Computed values

compound & symmetry & system & method & remark & result & experiment \\
\hline
MoRe (101̄0) & R3̄m & 4.8 Å thick film & DFT-PBE & - & specific surface energy 2.75 J m-2 & - \\
SiO₂ (010) & Pna2₁ & 10.7 Å thick film & DFT-PBE & - & specific surface energy 1.87 J m-2 & SiO2 (amorphous): mean surface energy = 0.27 J/m² (surface enthalpy) \\
Sc₃RuC₄ & Immm & - & DFT-PBEsol & - & volume per atom 11.2 Å3/atom & volume = 11.51 Å³/atom (293 K, diffraction) \\
ordered Sc₀.₈In₀.₂N (001) & I4/m & 6.8 Å thick film & DFT (LDA) & - & conduction band minimum below the vacuum level 3.18 eV & - \\
GaAlNP & Pmc21 & - & DFT-PBEsol & - & lattice parameter along the a axis 3.474 Å; cell length b 6.059 Å; c-axis length 5.700 Å; crystal density 3.922 g/cm3; mean NN distance 2.047 Å; mean nearest-neighbour (NN) distance of gallium for a coordination number of 2 1.988 Å & - \\
rock-salt PbTe (001) & Fm3̄m & 16.4 Å thick film & HSE06@PBE & - & calculated VBM–CBM gap 1.22 eV & bulk PbTe (Fm-3m): band gap = 0.3 eV (298 K) \\
InGaSe₃ & R3c & Ge(Ga), doped with 12.5% germanium & DFT-r2SCAN & - & average DOS within approximately ±0.4 eV of the Fermi level 0.071 states/eV per atom & - \\
hexagonal GeO₂ (0001) & - & 9.4 Å thick film & DFT (LDA) & - & mean NN distance 1.736 Å; film thickness t from the outermost nuclear positions 7.297 Å; minimum atomic pair distance r_min 1.715 Å & - \\
ZrSnGe₂O₈ & C222 & - & DFT-PBEsol & doubtful & direction-averaged hole mass mh (harmonic mean) 3.327 m₀ & - \\
FePtPd₂Ni₄ & Pmm2 & V(Fe) (q = 0), 32-atom supercell at -0.5% (010) epitaxial strain, {100} in tetragonal indexing & DFT-PBEsol & - & average outward displacement of the defect's nearest neighbors -0.024 Å; max. displacement of host atoms 0.116 Å & - \\
AuCu3-type LuGa₃ & - & - & DFT-r2SCAN & - & lattice parameter along the a axis 4.171 Å & a = 4.169 Å (diffraction) \\
FePd₄ & R3̄m & Cr(Fe), doped with 14.3% chromium & DFT-PBE & - & lattice parameter along the a axis 2.772 Å; c-axis length 33.48 Å; mean dopant-site bond length (CN = 12) 2.730 Å; per-atom volume change ΔV/V0 0.256 % & - \\
Zr₃CN₂ & P1̄ & P(C), 1 of 4 replaced & DFT-PBE & - & lattice parameter along the a axis 3.319 Å; cell length b 5.739 Å; c-axis length 8.772 Å; mean dopant-site bond length (CN = 6) 2.468 Å; per-atom volume change ΔV/V0 3.490 % & - \\
TiNiSi₂ (100) & Pmn2₁ & 3.8 Å thick film & DFT-r2SCAN & - & average DOS within approximately ±0.2 eV of the Fermi level 0.547 states/eV per atom & - \\
InTe & R3m & 2D slab, layer count 3 & PBE+D3(BJ) & doubtful & ionization potential (IP) 4.79 eV & - \\
CdSnSb2 & R3m & (11-20) surface, 4.7 Å film & DFT (LDA) & - & ionization potential (IP) 5.00 eV & - \\